Computed values

| Formula | Symmetry | Case | Method | Remark | Result | measured |
|---|---|---|---|---|---|---|
| WP | P6<sub>3</sub>mc, hexagonal | - | r2SCAN meta-GGA | - | density of states within about 0.2 eV of the Fermi level 0.609 states/eV per atom; mean Fermi velocity 4.660 10⁵ m/s | - |
| rutile TaO<sub>2</sub> | - | +1% biaxial strain in the (001) plane, other dimensions held | DFT (PBE) | - | density of states within about 0.2 eV of the Fermi level 0.403 states/eV per atom; energy relative to the unstrained cell 4.060 meV/atom; mean in-plane stress, positive in tension 5.702 GPa | - |
| Zr2CN | P4/mmm | -1.2% biaxial strain in the (001) plane | DFT (PBEsol) | - | density of states within about 0.2 eV of the Fermi level 0.253 states/eV per atom; mean Fermi velocity 7.946 10⁵ m/s | - |
| RuCu2 | Fm-3m | - | DFT (PBEsol) | doubtful | density of states within about 0.2 eV of the Fermi level 0.674 states/eV per atom; mean Fermi velocity 2.425 10⁵ m/s; spin polarisation near the Fermi level -37.73 % | - |
| SiC | P6<sub>3</sub>/mmc, hexagonal | -2% uniaxial strain along [11-20] | DFT (PBE) | - | density of states within about 0.2 eV of the Fermi level 0.114 states/eV per atom; energy relative to the unstrained cell 5.994 meV/atom; uniaxial stress, positive in tension -11.22 GPa | - |
| Al<sub>6</sub>Ti<sub>2</sub>Ta | C222, orthorhombic | at 5 GPa | LAK | - | density of states within about 0.2 eV of the Fermi level 0.951 states/eV per atom | - |
| MoRu | P-6m2 | - | rSCAN | - | density of states within about 0.2 eV of the Fermi level 0.842 states/eV per atom; mean Fermi velocity 5.277 10⁵ m/s | - |
| Ni6In2BiSb | Pmm2 | +1% biaxial strain in the (100) plane | DFT (PBEsol) | - | density of states within about 0.2 eV of the Fermi level 0.592 states/eV per atom; energy relative to the unstrained cell 1.830 meV/atom; mean in-plane stress, positive in tension 1.779 GPa | - |
| AlNiZr | P-62m, hexagonal | - | DFT (PBEsol) | - | density of states within about 0.2 eV of the Fermi level 0.531 states/eV per atom | - |
| TiYO<sub>3</sub> | Pm-3m, cubic | on the lattice of YAlO3 | TPSS | - | density of states within about 0.2 eV of the Fermi level 0.310 states/eV per atom | - |
| WTiGe | P-62m, hexagonal | - | LDA (VWN) | - | density of states within about 0.2 eV of the Fermi level 0.889 states/eV per atom | - |
| Sn<sub>2</sub>NiCo | Pmm2, orthorhombic | - | DFT (PBE) | - | density of states within about 0.2 eV of the Fermi level 0.571 states/eV per atom; mean Fermi velocity 3.026 10⁵ m/s; spin polarisation near the Fermi level -52.01 %; largest spin moment on one atom 0.525 μB | - |
| SnRuSr<sub>2</sub>O<sub>6</sub> | C2/m, monoclinic | - | DFT (PBEsol) | - | density of states within about 0.2 eV of the Fermi level 0.487 states/eV per atom; spin polarisation near the Fermi level -99.33 %; largest spin moment on one atom 1.330 μB | - |
| CuSbS2 | R-3m | - | RPBE | - | density of states within about 0.2 eV of the Fermi level 0.151 states/eV per atom; mean Fermi velocity 4.514 10⁵ m/s | - |
| Cd2SSe | R-3m | -1.6% biaxial strain in the (0001) plane | DFT (PBE) | doubtful: the average over energy may be far from the value at the Fermi level itself, and can even change the other way | density of states within about 0.2 eV of the Fermi level 0.118 states/eV per atom | - |
| CdLi<sub>3</sub> | Fm-3m, cubic | - | SCAN | - | density of states within about 0.2 eV of the Fermi level 0.431 states/eV per atom; mean Fermi velocity 8.157 10⁵ m/s | - |
| NbHfSTe₃ | P3m1 | constrained to the NbReSTe₃ lattice | vdW-DF-cx | - | density of states within about 0.2 eV of the Fermi level 0.968 states/eV per atom | - |
| SrEuAl8 | Cmmm | - | DFT (PBE) | doubtful | density of states within about 0.2 eV of the Fermi level 0.342 states/eV per atom; spin polarisation near the Fermi level 21.40 % | - |
| InGaNAs | P3m1 | +2.4% biaxial strain in the (0001) plane, other dimensions held | PBE+D3 | - | density of states within about 0.2 eV of the Fermi level 0.300 states/eV per atom; mean Fermi velocity 4.030 10⁵ m/s | - |
| AlTi | R-3m, rhombohedral | - | SCAN | - | density of states within about 0.2 eV of the Fermi level 1.053 states/eV per atom; mean Fermi velocity 2.927 10⁵ m/s | - |
| Al<sub>2</sub>Ba<sub>3</sub>Si<sub>2</sub> | Immm, orthorhombic | +1.5% biaxial strain in the (100) plane | MS2 | - | density of states within about 0.2 eV of the Fermi level 0.421 states/eV per atom | - |
| GaV<sub>6</sub>Si | Pm-3, cubic | -4.5% biaxial strain in the (001) plane | LAK | - | density of states within about 0.2 eV of the Fermi level 1.102 states/eV per atom; energy relative to the unstrained cell 54.22 meV/atom; mean in-plane stress, positive in tension -18.11 GPa | - |
| rock-salt HfN | Fm-3m, cubic | - | DFT (PBEsol) | - | density of states within about 0.2 eV of the Fermi level 0.302 states/eV per atom; mean Fermi velocity 10.95 10⁵ m/s; shear modulus (Hill average) 168.9 GPa; Young's modulus (Hill average) 424.9 GPa; elastic constant C11 651.4 GPa; elastic constant C12 112.3 GPa | shear modulus = 202 GPa (cubic), Young's modulus = 530 GPa (fcc), C11 = 679 GPa (295 K, neutron scattering), C12 = 119 GPa (rock salt) |
| Ga<sub>3</sub>In<sub>2</sub>Sc<sub>3</sub> | P-6m2, hexagonal | - | DFT (PBE) | - | density of states within about 0.2 eV of the Fermi level 0.850 states/eV per atom | - |
| ThGeSe | I4/mmm, tetragonal | +2.4% uniaxial strain along [100], other dimensions held | SCAN | doubtful | density of states within about 0.2 eV of the Fermi level 0.143 states/eV per atom | - |
| CuNi<sub>2</sub>Co<sub>2</sub> | R3m, rhombohedral | +0.75% biaxial strain in the (0001) plane | DFT (PBEsol) | - | density of states within about 0.2 eV of the Fermi level 1.058 states/eV per atom; spin polarisation near the Fermi level -68.43 %; largest spin moment on one atom 1.590 μB | - |
| CoGe | Pm-3m, cubic | - | DFT (PBEsol) | - | density of states within about 0.2 eV of the Fermi level 0.677 states/eV per atom; mean Fermi velocity 3.640 10⁵ m/s; spin polarisation near the Fermi level -38.88 %; largest spin moment on one atom 0.788 μB | - |
| GePbCSn | P3m1, trigonal | at 4 GPa | r2SCAN meta-GGA | - | density of states within about 0.2 eV of the Fermi level 0.270 states/eV per atom | - |
| Ru2Cu3 | R-3m | - | DFT (PBEsol) | - | density of states within about 0.2 eV of the Fermi level 0.763 states/eV per atom | - |
| Al<sub>2</sub>Ta<sub>5</sub>C<sub>3</sub> | R-3m, rhombohedral | +2% biaxial strain in the (0001) plane, other dimensions held | r2SCAN meta-GGA | - | density of states within about 0.2 eV of the Fermi level 0.223 states/eV per atom; energy relative to the unstrained cell 17.94 meV/atom; mean in-plane stress, positive in tension 9.990 GPa | - |
| VNi3Si4 | Pm | - | DFT (PBEsol) | - | density of states within about 0.2 eV of the Fermi level 0.447 states/eV per atom | - |
| ordered ZrGe<sub>0.75</sub>Sn<sub>0.25</sub> | P3m1, trigonal | - | optB88-vdW | - | density of states within about 0.2 eV of the Fermi level 0.684 states/eV per atom | - |